| compound | space group | theory | calculated band gap [eV] | experimental value |
|---|---|---|---|---|
| Sc₂Pd₉Sn | No. 123 | r²SCAN | 0.00 | - |
| MgIn | Cm | r²SCAN | 0.00 | - |
| LaPd2GeP | I4mm | HSE | 0.00 | - |
| C6H7BrO3 | P212121 | r²SCAN+rVV10 | 4.40 | - |
| ZrTiCr₂Fe₂ | No. 8 | HSE | 0.00 | - |
| CoCrV₄O₁₂ | No. 1 | r²SCAN+U | 0.35 | - |
| MgAgGa₂ | No. 139 | r²SCAN | 0.00 | - |
| Heusler Fe₂TiSi | - | HSE | 1.93 | Fe2TiSi (full Heusler L2_1, Fm-3m): band gap 0.4 eV (film, 300 K, optical absorption) |
| CuI2Br4 | P1 | HSE | 0.93 | - |
| AlPO₄ | No. 46 | HSE | 7.41 | AlPO4 (phase not stated): optical gap 8.1 eV |
| Ra₂Cu(OH)₆ | No. 14 | HSE | 4.16 | - |
| MgFeV(P2O7)2 | P1 | r²SCAN+U | 1.69 | - |
| SrPb₂O₂Te | No. 11 | HSE | 1.89 | - |
| RbHgRuBr₆ | No. 149 | HSE | 1.73 | - |
| CaEu₃V₄O₁₂ | No. 6 | r²SCAN+U | 0.00 | - |
| PbZr3O8 | I-42m | GW (G₀W₀@r²SCAN) | 3.75 | - |